Computed values

CrMoAu₁₀ intermetallic (C2/m)
functional: DFT-r2SCAN
magnetization M: 0.6 Bohr magnetons per atom

FeV intermetallic (Pm3̄m)
functional: HLE17
remark: doubtful
magnetization M: 0.1 Bohr magnetons per atom
observed: saturation moment per atom 0.41 μB (saturation magnetisation)

cobalt silicide Co₃Si₂ (R3̄m)
functional: DFT-r2SCAN
magnetization M: 0.3 Bohr magnetons per atom

MgAgAs-type ErPtSb
functional: rVV10+U
magnetization M: 1.0 Bohr magnetons per atom

manganese ditelluride (MnTe₂) (P6₃/mmc)
functional: DFT-HSE06
remark: not the ground state
magnetization M: 1.1 Bohr magnetons per atom

Sn₂MoSiO₆ (R3)
functional: PBEsol+SOC
magnetization M: 0.2 Bohr magnetons per atom

Co₂PdPt₅ intermetallic (I4/mmm)
functional: HISS
magnetization M: 0.9 Bohr magnetons per atom

zirconium vanadium iodide ZrVI₆ (P3̄1m), P = 4 GPa
functional: DFT (LDA)
remark: not the ground state
magnetization M: 0.3 Bohr magnetons per atom